DFT results

r2SCAN+rVV10 gives CoLiK2F6 (Fm-3m, cubic) a net magnetic moment μ of 0.00 μB/atom.
r²SCAN predicts that PbPdK (P4/nmm, tetragonal) has a density of 6.31 g/cm3, an energy relative to the most stable decomposition products of 9 meV/atom, a cohesive energy of 2.92 eV/atom and a DOS at EF of 0.33 per eV per atom.
r²SCAN gives NiNaGe (P4/nmm, tetragonal) (wavelength: 633, thickness: 10) a CIELAB chroma C*ab of 17, a solar absorptance αs (flat surface) of 47 %, a visible light transmittance of a 10 nm thick film of 48 % and a spectral bandwidth of optical hyperbolicity of 0.76 eV.
an independent-particle absorption spectrum (r2SCAN, shifted to HSE06's gap) gives VCs2OF5 (I4mm, tetragonal) a threshold energy hν for an absorption coefficient of 1 per micron of 5.88 eV, a high-frequency dielectric constant ε∞ in the independent-particle approximation of 2.53, a V-number of 38.4, a polarization anisotropy of the absorption onset of 0.03 eV and a calculated optical absorption edge minus bandgap of 0.93 eV.
r²SCAN gives Pb17Hg24Se11 (Cm, monoclinic) a transport spin polarization (negative if minority spins dominate) of 0.0 %, a maximum plasma frequency over all directions of 4.04 eV, a resistivity scaling figure of merit ρ0 × λ of 38.9 10⁻¹⁶ Ω m², a minimum ρλ over the transport axes of 25.8 10⁻¹⁶ Ω m² and a vF (rms) of 7.48 10⁵ m/s.
r2SCAN+rVV10 predicts that Y2SbI2 (P-3m1, trigonal) has a width of the transparency window above the lowest plasmon of 0.22 eV, a spectral bandwidth of optical hyperbolicity of 0.97 eV, a CIELAB chroma C*ab of 13, a L* value of 56, a CIE a* of 2 and a color coordinate b* of 13.
HSE06 gives rhombohedral SbI3 a calculated minimum direct band gap of 2.62 eV and a calculated E_gap with SO coupling of 2.18 eV. Experimentally, it has a band gap of 2.3 eV and a band gap of 2.1 eV (single crystal, 295 K, optical absorption).
r2SCAN+rVV10, averaged at 300 K predicts that KCrTe (P4/nmm) has a mean hole effective mass mh* of 1.01 m₀.
r²SCAN gives B2 AuY a spectral bandwidth of optical hyperbolicity of 0.00 eV, a CIELAB chroma C*ab of 13, a L* value of 69, a CIE a* of 5, a color coordinate b* of 11 and a lowest plasma energy ħω_p over all polarisations of 5.55 eV.
r²SCAN predicts that MgF2 (I41/amd, tetragonal) has a static dielectric constant κ of 4.4. In experiments on MgF2 (phase not stated), the static permittivity is 5.5 (at radar frequencies).
r²SCAN predicts that Ba2IO6H3 (P31m, trigonal) has an optical dielectric constant calculated with r2SCAN of 3.36.
PBEsol gives NiLi3Si (R3m, rhombohedral) a formation energy of -0.32 eV/atom.